First-principles data

[r2SCAN] AuGaS2 in I-42m: static dielectric constant κ = 8.8
[r2SCAN] YVO4 in I41/amd, -4.5% biaxial strain in the (001) plane: static dielectric constant κ = 11.8; vs experimental value: unstrained YVO4 (I41/amd): static permittivity = 11.03 (polycrystal, microwave TE01δ resonator)
[PBEsol] Be3ZnS2Se2 in R3m, -3% isotropic strain within the (0001) plane: static dielectric constant κ = 8.1
[r²SCAN+D3(BJ)-ATM] SrCu2SiS4 in I-42m, under biaxial strain of +3.6% in the (001) plane, other dimensions fixed: static dielectric constant κ = 12.1